Calculated properties

Co1 Ga2 Mg1 Sr1 (P4/mmm)
functional: WC
remark: doubtful: it includes the strain energy of another functional's geometry
formation energy: -0.29 eV/atom

As2 Ba2 Ca1 Cd2 Mg1 Sb2 (Cm)
functional: DFT-r2SCAN
volume: 29.9 Å³/atom

ordered Ba0.5Sr0.5TiO3 (Pmm2), superlattice period 1 + 1
functional: DFT-r2SCAN
remark: doubtful
hole mass (harmonic mean over directions): 1.203 m_e

MnMoIr6 (P-6m2), 1 + 1 superlattice
functional: DFT-PBEsol
theoretical band gap: 0.00 eV

ordered TaMo1.5W1.5 (Pmmn), superlattice period 2 + 2
functional: EAM (force field)
bulk modulus: 259 GPa

Cu1 Fe3 Sb4 Te4 (Pm)
functional: HISS
remark: not the ground state
magnetic moment: 0.75 μB/atom

L12 NbIr3
functional: optPBE-vdW
density of states within about 0.4 eV of the Fermi level: 0.461 states/eV per atom

B1 Pt2 (Pnnm)
functional: DFT-PBEsol
bulk modulus: 254 GPa

Fe1 Ni4 Pd1 (P-3m1), superlattice period 1 + 1
functional: DFT (LDA)
density of states within about 0.4 eV of the Fermi level: 1.411 states/eV per atom
spin polarisation near the Fermi level: -50.08 %
largest spin moment on one atom: 2.532 μB

4H-SnS2 (P63mc)
functional: PBEsol+D3(BJ)
remark: doubtful: it relaxed to a cell whose proportions differ from the given one's by over 8%
volume: 21.1 Å³/atom

zinc-blende gallium nitride (F-43m)
functional: DFT-PBEsol
shear modulus (Hill average): 106.9 GPa
Young's modulus (Hill average): 269.7 GPa
elastic constant C11: 271.2 GPa
elastic constant C12: 146.9 GPa
elastic constant C44: 153.8 GPa
Poisson's ratio (Hill average): 0.261
measured: C11 = 285 GPa (4.7 K, picosecond acoustics); GaN (F-43m): Young's modulus = 293 GPa (film, Berkovich nanoindentation), C12 = 149 GPa (film, 515 nm, 295 K, surface Brillouin scattering), C44 = 157.7 GPa (film, 515 nm, 295 K, surface Brillouin scattering); GaN (P63mc): shear modulus = 120 GPa (isotropic average); GaN (wurtzite, P63mc): Poisson's ratio = 0.23

Nb2 Pt3 Ru1 (R-3m)
functional: DFT-PBEsol
density of states within about 0.4 eV of the Fermi level: 1.193 states/eV per atom

As1 Mg1 P1 (C222), superlattice period 2 + 2
functional: DFT-r2SCAN
theoretical band gap: 1.37 eV

ordered Hf0.5Ti0.5Cr2 (Pmma), superlattice period 2 + 2
functional: DFT-HSE06
theoretical band gap: 0.00 eV

Hf1 In1 Sc2 (P4/mmm)
functional: PET-OMat-S (machine-learned potential)
volume: 23.0 Å³/atom

Ca6SiGeO2 (P4/mmm), 2 + 2 superlattice
functional: DFT-HSE06
density: 2.966 g/cm³
mean distance to the nearest neighbour: 2.549 Å